First-principles data

r2SCAN meta-GGA run on VB2F8 [C2/m] (remark: doubtful: it includes the strain energy of another functional's geometry) finished: ΔEf = -3.01 eV per atom
HSE06+D3(BJ) run on TiHf2SSe5 [Cm], at 6 GPa finished: computed band gap = 0.00 eV
HSE06@PBE run on Li2O [Fm-3m], +1.5% uniaxial strain along [111] finished: computed band gap = 6.63 eV [observed: unstrained Li2O (Fm-3m): optical gap 6.6 eV (optical absorption)]
DFT-LDA run on 2H-NbS2 [P63/mmc], +3% uniaxial strain along [11-20], other dimensions held (remark: without LO-TO splitting) finished: highest Γ-point phonon frequency = 400 cm^-1 [observed: unstrained NbS2 (3-layer polytype, R3m): highest zone-centre phonon 450 cm⁻¹ (Raman spectroscopy)]
TASK run on YHAt2 [P63/mmc] finished: electron band mass = 0.76 m0
HISS run on GeS2 [P3121], +1.5% biaxial strain in the (0001) plane, other dimensions held finished: frequency of the lowest Γ-point optical mode (negative values denote imaginary frequencies) = 50.05 cm^-1
vdW-DF2 run on SnAg2MgS4 [I-42m] finished: ΔEf = -0.75 eV per atom
DFT-LDA run on GaRe3 [Fm-3m], constrained to the Mn3Ga lattice finished: frequency of the lowest Γ-point optical mode (negative values denote imaginary frequencies) = 212.4 cm^-1
r2SCAN meta-GGA run on Au3W [P4/nmm] finished: ΔEf = 0.21 eV per atom
vdW-DF2 run on barium disulfide (BaS2) [I4/mcm], (001) plane strained biaxially by +1.5% finished: average volume per atom = 30.2 A^3/atom [observed: unstrained BaS2 (C2/c): volume 29.04 Å³/atom (diffraction)]
LDA (VWN) run on bismuthinite (Bi2S3) [Pnma] (remark: doubtful: the k-points may have missed a band edge, or a crossing of bands) finished: computed minimum direct band gap = 1.329 eV [observed: Bi2S3 (Pnma): smallest direct gap 1.7 eV (electrodeposited film)]
DFT-LDA run on ordered AgIn0.5Ga0.5Se2 [I-42m] finished: average volume per atom = 25.0 A^3/atom
DFT (PBEsol) run on ordered Ba0.2Ca0.8Te [C2/m], (001) plane strained biaxially by -4.5% finished: total energy per atom referenced to zero strain = 34.89 meV/atom, average in-plane stress (tensile positive) = -3.946 GPa
revTPSS run on Co2YP2 [I4/mmm] finished: total magnetic moment per atom = 0.29 μ_B/atom
PET-MAD-S 1.6+D3(BJ) (machine-learned potential) run on TiCu2Fr2Te4 [C222] finished: ΔEf = -0.81 eV per atom
SevenNet-l3i5 (machine-learned potential) run on Ca2ZrO4 [Pbam] finished: G_VRH = 61.87 GPa, Young's modulus E in the Hill approximation = 158.7 GPa, Poisson's ratio (Hill) = 0.282, isotropic aggregate VP = 7.068 km/s, transverse elastic wave velocity in the polycrystal = 3.893 km/s, elastic Debye temperature θD = 540.2 K